HSEsol run on trigonal Ca5Ag12CdTe12 (P-31m) finished: calculated band gap = 0.98 eV
r2SCAN+rVV10 run on monoclinic Sr2Mg3Se5 (C2/m) finished: shear modulus = 33 GPa, Young's modulus = 83 GPa
DFT-r2SCAN run on orthorhombic LiSrOF (Pnma) finished: density = 4.13 g/cm³, energy above competing phases = 62 meV/atom, cohesive energy = 4.79 eV/atom
DFT-r2SCAN run on orthorhombic CuTa2O6 (Immm) finished: largest atomic moment = 0.67 μB, magnetisation = 0.00 T, lead of parallel spins over the best other order = -8.3 meV per magnetic atom
DD-r2SCANH with spin-orbit coupling run on rhombohedral Ca6Ga2As2Se5 (R3m) finished: excess of the least direct gap over the band gap by DD-r2SCANH = 0.12 eV
DFT-r2SCAN run on orthorhombic TiMnSi (Pnma) finished: density = 5.12 g/cm³, energy above competing phases = 13 meV/atom, cohesive energy = 4.85 eV/atom, states at Fermi level = 0.21 per eV per atom
DFT-r2SCAN run on IrPd4Cu9Ga2 (Cmmm), (041) surface (remark: on (041), C next to Ir, H to Cu and Ir) finished: energy of CH4's fragments side by side in r2SCAN = -0.13 eV
DFT-HSE06 run on monoclinic Al17O21N3 (Cm) finished: calculated least direct gap = 5.80 eV
vdW-DF-cx run on Sr4AsI5 (P2/m) finished: density = 4.33 g/cm³, energy above competing phases = 47 meV/atom
DFT-HSE06 run on triclinic Cu2BeSiSe2S2 (P1) finished: calculated least direct gap = 2.76 eV, density = 4.39 g/cm³, energy above competing phases = 9 meV/atom
r2SCAN+rVV10 run on rhombohedral LuAg6ScSb4S12 (R3), (2-1-16) face finished: surface energy = 0.43 J/m²
rev-vdW-DF2 run on trigonal BiSeI (P321) finished: volume = 36.3 Å³ per atom [observed: BiSeI (Pnma): volume 32.34 Å³/atom (293 K, diffraction)]